Si2GeC3 (space group Cm) (+1.6% biaxial strain in the (100) plane, other dimensions held) was studied in HSE06, where its computed lowest direct bandgap equals 2.602 eV.
Within MACE-MPA-0 (machine-learned potential), Al2Hf2C3 (space group C2/m) is found to have a softest optical mode frequency at q = 0 (negative if unstable) of 90.34 1/cm.
Within r2SCAN, Ta6ZrC7 (space group C2/m) is found to have a formation energy per atom of -0.79 eV per atom.
Within r2SCAN, Hg3Mg2S2Te3 (space group R3m) is found to have a computed E_gap of 0.00 eV.
Within r2SCAN, ZnAg2SiS4 (space group Pc) is found to have a unit-cell edge length a of 6.424 Å, a lattice constant b of 6.550 Å, a lattice parameter c of 10.15 Å, a density ρ of 4.366 g cm⁻³, an average nearest-neighbour interatomic distance of 2.256 Å and an interaxial angle β in the conventional cell of 128.8 degrees. When it is measured, the density is 4.366 g/cm³ (monoclinic, calculated from X-ray cell).
Within MS2, SbGaO2Se (space group P4mm) (+0.75% biaxial strain in the (001) plane) (remark: doubtful: the pseudopotential, basis or grid may have caused an error) is found to have a strain energy of 0.038 meV per atom and an average of the two in-plane principal stresses (tension taken as positive) of 1.182 GPa.
Within SevenNet-l3i5 (machine-learned potential), SnHgRb2Se4 (space group I-42m) is found to have a mean atomic volume of 32.6 A^3/atom.
Within PET-OMAD-S (machine-learned potential), Hf4Nb4Mo (space group I4/mmm) is found to have a mean atomic volume of 18.9 A^3/atom.
Within SCAN, Pt10AlGaAs2 (space group I4/mmm) (remark: doubtful: it includes the strain energy of another functional's geometry) is found to have a formation energy per atom of -0.54 eV per atom.
Within PET-OMat-S (machine-learned potential), TlKO (space group C2/m) (-2.4% uniaxial strain along [010]) is found to have a mean atomic volume of 24.6 A^3/atom. Experiment gives unstrained TlKO (C2/m) a volume of 23.41 Å³/atom (diffraction).
Al2Ni3Cr (space group Cmmm) was studied in PBEsol, where its N(E) within ~0.2 eV of E_F equals 0.566 states/eV per atom, its spin polarization around the Fermi energy equals -0.62 %, its maximum site-projected spin moment equals 2.493 Bohr magnetons, its magnetocrystalline anisotropy per atom (positive favours an easy axis over an easy plane) equals 0.003 meV per atom, its K_u equals 0.040 MJ/m³ and its element-resolved orbital moment for the most magnetic element equals -0.001 Bohr magnetons.
Al2Fe3Ti (space group P4/mmm) (-1.2% biaxial strain in the (001) plane) was studied in MS2, where its magnetization M equals 0.24 μB per atom.